At the hybrid DFT (HSE06) level, tetragonal germanium (Ge) (P4_32_12, no. 96) (+0.5% biaxial strain parallel to (001)) shows a V/N of 20.8 Å³/atom. Experiment gives unstrained Ge (P43212) a volume of 20.45 Å³/atom (diffraction).
At the AM05 level, KBe4As3 (P4/mmm) shows a V/N of 17.2 Å³/atom.
At the DFT (PBEsol) level, tetragonal Mg2Zr2Sc (I4/mmm, no. 139) shows a V/N of 22.1 Å³/atom.
According to DFT (r2SCAN), monoclinic InGaAl4Bi2Sb4 (Cm, no. 8) has a V/N of 31.2 Å³/atom.
At the hybrid DFT (HSE06) level, tetragonal Sr2Zn7Al (P-4m2, no. 115) shows a V/N of 21.0 Å³/atom.
According to PET-OMat-S (machine-learned potential), H-phase Ti2AlN has a V/N of 13.3 Å³/atom.
According to rev-vdW-DF2, monoclinic H4NiO2F2 (C2/m, no. 12) has a V/N of 8.1 Å³/atom.
According to DFT (r2SCAN), HfRuGe (Pnma) has a V/N of 16.4 Å³/atom.